DFT results

compound, space group, case, method, result, lab value
Ni8In3GaTaTe8, "P6_3/mmc, hexagonal", "(0001) face, ISPIN = 1", r2SCAN+rVV10, surface formation energy 0.9 J/m^2, -
half-Heusler ZrIrSb, -, -, HSE06 hybrid DFT, calculated E_gap 2.1 eV, optical gap = 1.9 eV (diffuse reflectance)
Ta2VO3(AsO4)3, P2/c, (010) surface, "HSE06, with the vacuum from r2SCAN+rVV10", depth of the HSE06 conduction band edge below the vacuum level at the most stable surface 6.92 eV, -
lithium aluminum disulfide, "R-3m, rhombohedral", -, "r2SCAN+rVV10, without spin-orbit coupling, averaged at 300 K, over all directions", average hole effective mass 0.88 m0, -
CdAl4As2S4, "C222, orthorhombic", -, HSE06 hybrid DFT, calculated E_gap 2.5 eV, -
K6Ir2O9, Cm, -, r2SCAN meta-GGA, calculated minimum direct energy gap 0.65 eV, -
HfSiS4, "C2/m, monoclinic", -, r2SCAN meta-GGA, static relative permittivity εr screening a point charge 9.4, -
Ni3GaGeSi4, P3m1, -, revTPSS, atomic volume 13 Å³/atom, -